With PBEsol, we obtain for SnGe2STe2 (P3m1) a ΔEf of -0.21 eV per atom.
Calculations on Pt3IrMo4 (Amm2) with r²SCAN yield a calculated bandgap of 0.00 eV.
With r²SCAN, we obtain for AuFe2C (C2/m) a net spin moment of 0.93 μ_B/atom.
With PBEsol, we obtain for Ir2VNb (P4/mmm) a C13 of 218.5 GPa, a C33 of 464.4 GPa, a C44 of 157.7 GPa, a Drude plasma energy ħω_p averaged over directions of 6.389 eV, a Drude ħω_p (ab-plane component) of 7.183 eV and an intraband plasma frequency ωp (E ∥ c) of 4.391 eV.
Calculations on Ac2Cs2Se3S (Pm) with r²SCAN yield a static dielectric constant ε0 of 11.2.
Calculations on Zn3CdSe4 (Pm) with DSH yield a calculated smallest direct gap of 2.585 eV. As measured, Zn3CdSe4 (alloy, F-43m) has a band gap of 2.46 eV (film, 15 K, photoluminescence).
With r2SCAN-L, we obtain for MoC (Cmcm) (at 4 GPa) an average DOS within approximately ±0.2 eV of the Fermi level of 0.504 states/eV per atom and a Fermi-surface average of vF of 5.688 10⁵ m/s.
Calculations on 2H-GaP with PBEsol on HSE06 bands + spin-orbit coupling yield a basal-plane hole mobility at room temperature of 264.3 cm²/(V s), a μh (∥ c, 300 K) of 174.2 cm²/(V s), a mean in-plane hole mobility at room temperature (plane of strain) of 219.2 cm²/(V s) and a μh,⊥ (⊥ to strained plane, T = 300 K) of 264.3 cm²/(V s). Experimentally, GaP (F-43m) has a hole mobility of 135 cm²/(V s) (295 K, Hall mobility). Experimentally, GaP (sphalerite, F-43m) has a hole mobility of 150 cm²/(V s) (293 K). Experimentally, GaP (zincblende, F-43m) has a hole mobility of 150 cm²/(V s) (300 K).
Calculations on GaTiSi (Cmcm) (uniaxial [010] strain of +0.8%) with PBEsol+DMFT yield a calculated bandgap of 0.00 eV.
With PBEsol, we obtain for NaLaVO4 (P4/nmm) (-2.25% uniaxial strain along [001], other dimensions held) (remark: not the ground state) a calculated bandgap of 0.00 eV.
With PBEsol, we obtain for TaSi2CGe2 (Imm2) a calculated bandgap of 0.00 eV.
Calculations on Al2In3AsSb4 (R3m) (ε_biax = -0.5% in the (0001) plane) with SevenNet-l3i5 (machine-learned potential) (remark: without LO-TO splitting) yield an ω_max(Γ) of 320 cm⁻¹.